Compound  Symmetry  System  Functional  Calculated band gap [eV]  measured
Sc6CuAuAl4  No. 139  -  DFT-HSE06  0.00  -
MgCdZn3Te5  -  film with its surfaces parallel to the (010) planes, thickness: approx. 9 Å, indexing: ordered cell, substitution: S for outermost Te  DFT-HSE06  2.40  -
GeSi5 (001)  No. 13  film thickness: 4.1 Å, termination: H  DFT-r2SCAN  2.93  -
FeZn2  I41/amd  (001) surface, 21.8 Å film  HSEsol  0.00  -
ordered AlP0.5Sb0.5 (110)  No. 122  film thickness 10.3 Å  r²SCAN+D3(BJ)  1.01  -
Al6N2P3As  No. 8  -  r²SCAN0  2.09  -
KBaSb (110)  No. 216  film thickness 17.3 Å  DFT-HSE06  1.33  -
Sr2PbSnO6  No. 14  -  DFT-PBEsol  1.26  -
Nb4TeS7  P3m1  -  LAK  0.00  -
KCN6O2  P-1  -  DFT-HSE06  4.43  -
Fe2Si8As3P5  No. 1  -  HLE16  1.05  -
PtS2  No. 58  -  DFT (LDA)  0.00  PtS2 (P-3m1): band gap 0.95 eV
ZnV2O6  Amm2  (110) surface, 7.4 Å film  HISS  4.39  bulk ZnV2O6 (C2/m): band gap 2.09 eV (powder, diffuse reflectance)
ordered HgSe0.2Te0.8  No. 82  -  HSE12s  0.00  -
CoPd  No. 187  -  TPSS  0.00  Pd0.5Co0.5 (alloy): band gap 0 eV (metallic, no gap)
tetragonal CaCl2  -  -  DFT-PBEsol  5.24  CaCl2 (Pnnm): band gap 10.5 eV (single crystal, XPS and quantum yield)